First-principles data

| Compound | Space group | Functional | Volume [A^3/atom] | lab value |
|---|---|---|---|---|
| AsNbO5 | P21/c | r2SCAN | 15 | - |
| H4MnO8P2 | C2/c | r²SCAN+U+rVV10 | 9 | - |
| full-Heusler Co2SiTa | - | r2SCAN | 13 | - |
| P11Pd12S13 | P1 | r2SCAN | 19 | - |
| FeGePa | F-43m | r2SCAN | 19 | - |
| N8ScTi7 | Fm-3m | r2SCAN | 10 | - |
| O4Pb3 | Pbam | HSE06 | 17 | O4Pb3 (P42/mbc): volume = 18.20 Å³/atom (293 K, diffraction) |
| In6Ni4Pt6Sb3TeZr10 | P1 | r2SCAN | 21 | - |
| NaLi2Ti8Ga7Al2 | Cmcm | r²SCAN+rVV10 | 17 | - |
| AlLa2O6V | C2/m | HSE06 | 11 | - |
| O5TaV | P21/c | r²SCAN+U+rVV10 | 16 | O5TaV (Pnma): volume = 16.19 Å³/atom (diffraction) |
| CrMgO4 | C2/m | r²SCAN+rVV10 | 12 | volume = 12.47 Å³/atom (diffraction) |